Calculated properties

compound & space group & case & lab value & method & remark & result \\
\hline
Ca2N3P & Cmce, #64 & - & - & DFT (r2SCAN) & - & calculated density 3.38 g/cc; energy above the lowest-energy combination of other phases -228 meV atom⁻¹; cohesion energy 4.98 eV/atom \\
CrLu8O24Y7 & P-3m1, #164 & - & - & r2SCAN0 & - & calculated bandgap 5.58 eV \\
Mg3Pd3Zn2 & R3m & slab: large & - & RPBE & −0.56 eV and −0.22 eV on other faces & RPBE adsorption energy of O -0.61 eV \\
AlNaO8S2 & C2/m, #12 & - & - & r2SCAN+rVV10 & - & bulk modulus 58 GPa \\
Ag3Cl6Sc & R-3, #148 & - & - & DD-r2SCANH with spin-orbit coupling & - & calculated bandgap 5.27 eV \\
Sr4V3O10 & I4/mmm & - & - & DFT (r2SCAN) & - & volume per atom 12.1 A^3/atom \\
orthorhombic perovskite O3ScSm & - & - & O3ScSm (Pnma): band gap 5.55 eV (film, ellipsometry) & hybrid DFT (HSE06) & 4f levels left out & calculated bandgap 6.24 eV \\
Al3NZr5 & P63/mcm, #193 & - & - & DFT (PBEsol) & - & volume per atom 17.9 A^3/atom \\
wolframite-type MgO4W (010) & P2/c, #13 & - & - & r2SCAN+rVV10 & - & surface energy σ 0.85 J m⁻² \\
Nd2ScSi2 & P4/mbm, #127 & - & - & DFT (r2SCAN) & - & calculated density 5.35 g/cc; energy above the lowest-energy combination of other phases -10 meV atom⁻¹; Fermi-level density of states 0.59 per eV per atom \\
Ba4CeMn3O12 & R-3m, #166 & - & - & DFT (r2SCAN) & - & bulk modulus 125 GPa \\
Fe3Sn7 (100) & Im-3m, #229 & - & - & RPBE & relaxed again into space group I4/mmm & RPBE adsorption energy of O 0.71 eV; RPBE adsorption energy of C 3.13 eV; difference in energy of adsorption (C minus O) at the GGA-RPBE level 2.42 eV \\
Al8CoSc2 & P4/mmm, #123 & - & - & DFT (r2SCAN) & - & volume per atom 16.3 A^3/atom \\
Zr3N2 & R-3c & - & - & DFT (PBEsol) & - & calculated density 7.11 g/cc; energy above the lowest-energy combination of other phases 31 meV atom⁻¹; Fermi-level density of states 0.40 per eV per atom \\
AlGeHSr & P3m1, #156 & - & - & DFT (r2SCAN) & - & calculated density 4.02 g/cc; energy above the lowest-energy combination of other phases -60 meV atom⁻¹; cohesion energy 3.51 eV/atom \\
AgBaHoS3 (11-2) & C2/m, #12 & - & - & r2SCAN+rVV10 & - & surface energy σ 0.72 J m⁻² \\
OSrY2 (11-23) & R-3m, #166 & - & - & DFT (r2SCAN) & - & surface energy σ 0.52 J m⁻² \\
AlGeTe & R-3m, #166 & - & - & r2SCAN+rVV10 & - & volume per atom 28.2 A^3/atom \\
MoCr2C & Cmcm & (023) surface, no spin & - & DFT (r2SCAN) & - & surface energy σ 3.18 J m⁻² \\
Mg4Zr & I4/mmm & (001) surface & - & the study of adsorption in HSE06 (starting from r2SCAN's structures) & - & adsorption energy E_ads of H at the HSE06 level 0.20 eV; adsorption energy E_ads of S at the HSE06 level -2.43 eV; hydrogen adsorption energy minus sulfur adsorption energy with the HSE06 hybrid functional 2.63 eV \\
BaGd2NiO5 & Immm, #71 & - & - & r2SCAN+U+rVV10 & - & bulk modulus 144 GPa \\
AuLi16S32Tl15Zn16 & P1, #1 & - & - & DFT (r2SCAN) & - & calculated density 5.37 g/cc; energy above the lowest-energy combination of other phases 54 meV atom⁻¹; cohesion energy 3.14 eV/atom \\
BNi2Rh & Pnma, #62 & - & - & DFT (r2SCAN) & - & volume per atom 10.0 A^3/atom \\
SmGaTe2 & P21/m & - & - & hybrid DFT (HSE06) & 4f levels left out & calculated bandgap 1.28 eV \\